Within PET-OMat-S (machine-learned potential), silver gallium selenide (P4̄m2) is found to have a lattice thermal conductivity (κ_xx + κ_yy + κ_zz)/3 at 300 K of 2.009 W/m-K, a κ_lat ⊥ c at 300 K of 2.230 W/m-K, a c-axis component of the lattice thermal conductivity tensor at 300 K of 1.568 W/m-K and a mean κ_lat of the monoisotopic crystal at T = 300 K of 2.022 W/m-K. In experiments on AgGaSe2 (I-42d), the thermal conductivity is 1.1 W/(m K) (single crystal, in the basal plane) and the thermal conductivity is 1 W/(m K) (single crystal, along c). In experiments on AgGaSe2 (I-42d), the thermal conductivity is 1.1 W/(m K) (295 K, earlier value).
NiAs-type MgSe (P63/mmc) (-1.5% biaxial strain in the (0001) plane) was studied in PET-OMAD-S+D3(BJ) (machine-learned potential), where its lattice thermal conductivity (κ_xx + κ_yy + κ_zz)/3 at 300 K equals 8.040 W/m-K, its κ_lat ⊥ c at 300 K equals 7.049 W/m-K, its c-axis component of the lattice thermal conductivity tensor at 300 K equals 10.02 W/m-K and its mean κ_lat of the monoisotopic crystal at T = 300 K equals 8.389 W/m-K.
SrMg2Sb2 (P-3m1) was studied in r2SCAN, where its lattice thermal conductivity (κ_xx + κ_yy + κ_zz)/3 at 300 K equals 7.778 W/m-K, its κ_lat ⊥ c at 300 K equals 7.980 W/m-K, its c-axis component of the lattice thermal conductivity tensor at 300 K equals 7.375 W/m-K and its mean κ_lat of the monoisotopic crystal at T = 300 K equals 7.922 W/m-K.
CaGaPO (P3m1) was studied in PET-MAD-S 1.6 (machine-learned potential), where its lattice thermal conductivity (κ_xx + κ_yy + κ_zz)/3 at 300 K equals 11.84 W/m-K, its κ_lat ⊥ c at 300 K equals 12.35 W/m-K, its c-axis component of the lattice thermal conductivity tensor at 300 K equals 10.84 W/m-K and its mean κ_lat of the monoisotopic crystal at T = 300 K equals 12.04 W/m-K.